Calculated properties

With PBE, we obtain for Ge2BiSbTe5 (Cm) a cell volume per atom of 33.1 Å³ per atom.
With LDA, we obtain for Ga2BSbP2 (P1) a cell volume per atom of 18.4 Å³ per atom.
With MACE-MPA-0+D3(BJ) (machine-learned potential), we obtain for CsH2PO4 (P21/m) a cell volume per atom of 14.7 Å³ per atom. In the lab, CsH2PO4 (P21/m) shows a volume of 14.67 Å³/atom (diffraction).
Calculations on ordered NbWS2.5Te1.5 (Pm) with PBE+D3(BJ) yield a cell volume per atom of 20.9 Å³ per atom.